Computed values

When cubic SnPr3 (Pm-3m, No. 221) is calculated with SevenNet-0 (machine-learned potential), the ΔE_f is -0.46 eV/atom.
When monoclinic Al2NiS4 (C2/m, No. 12) (at the lattice parameters of NiCr2S4) is calculated with HSE, the density of states N(E) averaged over approximately E_F ± 0.2 eV is 0.272 states/eV per atom.
When monoclinic ordered Pb3Mg2Se2Te0.5S2.5 (Pm, No. 6) is calculated with r²SCAN, the Mg-site bond length averaged over the 6 nearest neighbours is 2.821 Å.
When Sn4Ge4SeSTe6 (Pm) is calculated with PBE0, the calculated E_g is 1.17 eV.
When tetragonal GaAgS2 (I-42d, No. 122) (at the lattice parameters of AgGaSe2) is calculated with GGA-PBEsol, the directionally averaged hole effective mass (harmonic mean) is 0.258 m_0.
When cubic CdS (F-43m, No. 216) (+3% uniaxial deformation along [110], cell otherwise fixed) is calculated with PET-OMat-S (machine-learned potential), the energy relative to the unstrained structure is 5.907 meV per atom and the axial stress under uniaxial loading (tensile positive) is 2.355 GPa.
We ran HSE12s on monoclinic Y2SrTe4 (P2/m, No. 10) and found that its calculated E_g is 1.34 eV.
We ran r2SCANh on NaTaF6 (P42/mcm) (+6.75% shear strain between [001] and [110]) and found that its calculated E_g is 7.95 eV.
We ran PET-OMAD-S (machine-learned potential) on orthorhombic Cu3Au (Pmm2, No. 25) and found that its mean atomic volume is 12.9 Å3/atom. Experiment gives Cu3Au (Pm-3m) a volume of 13.08 Å³/atom (diffraction).
When hexagonal V2MgB6 (P6/mmm, No. 191) is calculated with PET-OMat-S (machine-learned potential), the Hill shear modulus is 198.8 GPa, the VRH-averaged elastic modulus E is 455.7 GPa, the c11 is 586.9 GPa, the c12 is 70.58 GPa, the c13 is 94.16 GPa and the c33 is 309.9 GPa.
We ran r²SCAN on trigonal ordered Ba0.5Sr0.5Co2O4 (P-3, No. 147) (uniaxial strain ε = +1.5% along [0001]) and found that its calculated E_g is 0.00 eV.
When Co5Ni3Pt2 (Amm2) is calculated with HSEsol (remark: doubtful: the cells may be in different spin or electronic states, so their differences needn't come from the stated change), the magnetic moment is 1.33 Bohr magnetons per atom.
We ran DFT-LDA on SnCl2F (I4/mmm) (at 6 GPa) and found that its calculated lowest direct band-gap energy E_dir is 1.739 eV.
We ran r²SCAN on monoclinic HgSiSe (P2_1/m, No. 11) and found that its mean atomic volume is 23.8 Å3/atom.
When Ga3Al2N4P (R3m) (at 3 GPa) is calculated with r²SCAN, the density of states N(E) averaged over approximately E_F ± 0.2 eV is 0.065 states/eV per atom.
We ran DFT-LDA on cubic NiCo (Pm-3m, No. 221) and found that its density of states N(E) averaged over approximately E_F ± 0.2 eV is 1.879 states/eV per atom, its mean magnitude of the group velocity on the Fermi surface is 2.069 10⁵ m/s, its spin polarization P close to the Fermi level is -78.86 % and its largest atomic spin magnetic moment is 1.600 Bohr magnetons. Experiment gives NiCo (alloy, Fm-3m) an ordered moment of 1.8 μB (for Co, neutron diffuse scattering).